First-principles data

| Compound | Space group | System | Functional | Remark | Result | experiment |
|---|---|---|---|---|---|---|
| Hg3Zn5S5Se3 | #156 | +0.5% (0001) biaxial strain | DFT (r2SCAN) | - | εzz (z normal to the (0001) plane) -0.355 % | - |
| scandium carbide (ScC2) | #12 | - | DFT-PBEsol | - | ΔHf -0.3 eV per atom | - |
| titanium niobium vanadium oxide (Ti2NbVO8) | #10 | - | DFT-PBEsol | - | magnetic moment per atom 0.2 μ_B/atom | - |
| AgAuCu3In | P-3m1 | P-3m1 order with 100% unlike pairs | hybrid DFT (HSE06) | doubtful: it includes the strain energy of another functional's geometry | ΔHf -0.1 eV per atom | - |
| tin zinc oxide (SnZnO2) | #11 | - | r²SCAN+D3(BJ) | - | mean atomic volume 15 Å^3/atom | - |
| BaB2GeO6 | #148 | - | SevenNet-l3i5 (machine-learned potential) | - | elastic stiffness constant C44 32.07 GPa; polycrystalline Poisson's ratio ν (Hill average) 0.308; polycrystalline longitudinal sound velocity 6.266 km s⁻¹; polycrystalline shear wave velocity 3.299 km s⁻¹; elastic-constant Debye temperature TD 477.9 K | - |
| VW3S7Te | P3m1 | - | r²SCAN+D3(BJ) | - | mass per unit volume 7.088 g/cm³; mean NN distance 2.422 Å; lattice parameter along the a axis 3.211 Å; c-axis length 25.04 Å; average of the 6 shortest interatomic distances from the V site 2.364 Å | - |
| tantalum iron phosphide (TaFe2P2) | #164 | - | SevenNet-l3i5 (machine-learned potential) | - | lowest zone-center optical phonon frequency (negative if imaginary) -89.69 cm⁻¹ | - |
| La4Zn4SiGe3 | #5 | - | hybrid DFT (HSE06) | - | calculated bandgap 0.0 eV | - |
| kesterite copper zinc germanium sulfide | #82 | ε_[110] = -1%, uniaxial | hybrid DFT (HSE06) | - | calculated direct gap Eg,dir 1.978 eV; median optical transition energy 6.381 eV | unstrained Cu2ZnGeS4 (I-4): band gap 2.07 eV (300 K, optical transmission) |
| uranium copper phosphide (UCuP2) | #129 | - | SevenNet-0 (machine-learned potential) | without LO-TO splitting | highest optical phonon frequency at Γ 288 cm⁻¹ | - |
| Ga2Al3BAs6 | #8 | +2.4% (010) biaxial strain | PET-OMAD-S (machine-learned potential) | - | strain energy per atom 11.47 meV per atom; average in-plane normal stress (+ tensile, − compressive) 3.535 GPa | - |